Calculated properties

formula, space group, case, theory, remark, result, measured
Mg4ZnO5, "C2/m, No. 12", -, r2SCAN+rVV10, -, lattice thermal conductivity in its best direction at 300 K by the Boltzmann equation in r2SCAN 22.99 W/(m K), -
CuGaSnS4, "Imma, No. 74", -, hybrid DFT (HSE06), -, theoretical least direct gap 1.62 eV, -
Ni2SiO4 spinel, -, -, r2SCAN+U, -, density 5.32 g/cm³; energy above competing phases -7 meV/atom, "density 5.348 g/cm³ (γ (spinel), 296 K, X-ray diffraction)"
SnTa2Se4, Imm2, -, DFT (r2SCAN), -, root-mean-square Fermi velocity 3.43 10⁵ m/s; plasma frequency along a 3.00 eV; plasma frequency along b 1.01 eV; plasma frequency along c 1.89 eV, -
D024 HfPt3, P63/mmc, -, DFT (r2SCAN), -, density 19.70 g/cm³; energy above competing phases -148 meV/atom; cohesive energy 7.00 eV/atom; states at Fermi level 0.09 per eV per atom, -
Ca2FeAlPO3, "P4/nmm, No. 129", -, DFT (r2SCAN), -, net moment 0.00 μB/atom, -
Li5ReN4, "Pmmn, No. 59", -, r2SCAN+rVV10, -, bulk modulus 78 GPa, -
ilmenite-type MgGeO3, R-3, -, hybrid DFT (HSE06), -, theoretical band gap 5.94 eV, "MgGeO3 (Pbca): optical gap 5.68 eV (polycrystal, 295 K, diffuse reflectance)"
PrSmTe3, Pnma, -, hybrid DFT (HSE06), 4f levels left out, theoretical least direct gap 0.49 eV, -
Pb3CdSe4, "R-3m, No. 166", -, r2SCAN+rVV10, -, density 8.00 g/cm³; energy above competing phases 24 meV/atom; cohesive energy 3.34 eV/atom, -
Sr2PdO3, "Immm, No. 71", -, r2SCAN+rVV10, -, net moment 0.00 μB/atom, -
Fe3Sn, "P63/mmc, No. 194", -, OFR2, -, density 8.77 g/cm³; states at Fermi level 0.52 per eV per atom, -
Th3Si2S, Immm, (103) surface, DFT (r2SCAN), -, work function 3.27 eV, -
NaGaP, "C2/m, No. 12", -, DFT (r2SCAN), -, net moment 0.00 μB/atom, -
Y3PdO, "Cmcm, No. 63", (001) surface plane, DFT (r2SCAN), -, work function 2.87 eV, -
ZnIn2SnO6, "R3, No. 146", -, Boltzmann equation in r2SCAN, -, "share of the lattice thermal conductivity that is tunnelling between modes at 300 K by the Boltzmann equation in r2SCAN 4.30 %; ratio of the lattice thermal conductivity in r2SCAN at 300 K in the best direction to that in the worst 1.05; lattice thermal conductivity in r2SCAN at 300 K in the worst direction 6.75 W/(m K); mean width of the phonons, as a share of their frequency, in r2SCAN at 300 K 2.1 %; mean lattice thermal conductivity at 300 K by the Boltzmann equation in r2SCAN 6.96 W/(m K)", -
Mn2CrSbO6, P21/c, (101) surface, DFT (r2SCAN), -, surface energy 0.96 J/m2, -
HoAu3Al7, "R-3c, No. 167", "wavelength: 633, thickness: 10", DFT (PBEsol), -, least plasma energy over polarisations 2.36 eV; ratio of the second-greatest to the greatest of the three principal plasma energies 1; reflectance at 633 nm 61 %; plasmonic quality −ε1/ε2 at 633 nm 0.00; lightness L* 82; redness a* 0.00, -
NpNi4Pt, "F-43m, No. 216", -, DFT (r2SCAN), -, energy of formation -0.33 eV/atom, -
Sr2ZnS3, Pnma, -, hybrid DFT (HSE06), -, theoretical least direct gap 3.37 eV; theoretical band gap with spin-orbit coupling 3.36 eV, -
Y3Bi2Te, "P-3m1, No. 164", -, "phonons alone in r2SCAN, at 300 K", -, mean free path of electrons at 300 K 9.3 nm, -
CaGeN, "P-3m1, No. 164", "temperature: 300, grain: 20", DFT (r2SCAN), -, share of the heat-carrying phonons' scattering that is by four-phonon collisions at 300 K by the Boltzmann equation in r2SCAN 4.6 %; free path beyond which half of the heat is carried at 300 K by the Boltzmann equation in r2SCAN 54.1 nm, -
TlI, Fm-3m, -, r2SCAN+rVV10, -, net moment 0.00 μB/atom, -
KSrPO4, "Pnma, No. 62", -, BSE on r2SCAN, -, linear dichroism of the O K edge 2.43 Mb; depth of the O K edge's first peak under the conduction band by the Bethe-Salpeter equation 0.5 eV, -
monoclinic wolframite ScNbO4, -, -, hybrid DFT (HSE06), -, energy of formation -3.22 eV/atom, -
Y12Ni6Pb, "Im-3, No. 204", (100) surface plane, DFT (r2SCAN), -, surface energy 1.21 J/m2, -
Mg4ZnSe5, "Cmc21, No. 36", -, DFT (r2SCAN), -, "mean linear thermal expansion at 300 K in the full quasi-harmonic approximation by r2SCAN 6.5 10⁻⁶/K; share of the positive part of the expansion at 300 K that modes with a negative Grüneisen parameter cancel, by r2SCAN 30 %; thermoelastic relaxation strength at 300 K by r2SCAN 3.66 parts per thousand", -
CaLu2Co9, "R-3m, No. 166", -, DFT (r2SCAN), -, net moment 1.12 μB/atom, -
AgHg2GaSe4, "I-42m, No. 121", (001) surface plane, DFT (r2SCAN), -, surface energy 0.14 J/m2, -
Ba2ZnN2, "I4/mmm, No. 139", -, rev-vdW-DF2, -, net moment 0.00 μB/atom, -
CuCdGaS3, "C2221, No. 20", -, DD-r2SCANH with spin-orbit coupling, -, excess of the least direct gap over the band gap by DD-r2SCANH 0.00 eV, -
D019 WIr3, P63/mmc, -, G0W0@r2SCAN, -, lifetime of electrons at 2 eV by G0W0 7.5 fs; inelastic mean free path of electrons at 2 eV by G0W0 2.7 nm; inelastic mean free path of electrons at 5 eV by G0W0 1.6 nm; lifetime of holes at 2 eV by G0W0 11.7 fs; inelastic mean free path of holes at 2 eV by G0W0 4.5 nm, -